Within GGA-PBE, Al1 As2 In3 P2 (R3m, No. 160) (uniaxial strain ε = -0.75% along [1-100]) is found to have an electron effective mass of 0.03 m_0.

Al4 N3 P1 (P-6m2, No. 187) was studied in GW (G0W0@PBE), where its theoretical direct band gap equals 0.775 eV.

InGaS2 (I222) was studied in r2SCAN meta-GGA, where its V/N equals 23 Å^3/atom.

Within GLLB-SC, Al1 Ga1 O3 (Cm, No. 8) ((001) plane strained biaxially by -3%) is found to have a theoretical direct band gap of 6.256 eV. When Al1 Ga1 O3 (alloy, R-3c) is measured, the band gap is 6.45 eV (film, XPS energy-loss onset).

As2 P2 Pb1 Si2 Sn1 (Cm, No. 8) was studied in PET-MAD-S 1.6 (machine-learned potential) (remark: doubtful: it relaxed to a cell whose proportions differ from the given one's by over 8%), where its softest optical mode frequency at q = 0 (negative if unstable) equals 24.39 cm-1.

Within GGA-PBEsol, Bi2WO6 (Cmce) (-1% uniaxial strain along [001]) (remark: doubtful) is found to have an electron effective mass of 0.33 m_0.

Within DFT-LDA, Bi2Sb2P3Br3 (Cm) is found to have a density of states N(E) averaged over approximately E_F ± 0.2 eV of 0.287 states/eV per atom.

Within GGA-PBE, Cu5 In3 O4 (C2, No. 5) ((100) plane strained biaxially by +1.5%) is found to have an a-axis lattice constant of 6.156 Å, a b-axis length of 7.509 Å, a lattice parameter c of 9.356 Å, a density ρ of 5.623 g/cm^3, a mean NN distance of 1.986 Å and a minimum first-shell coordination distance d_min of Cu of 1.840 Å.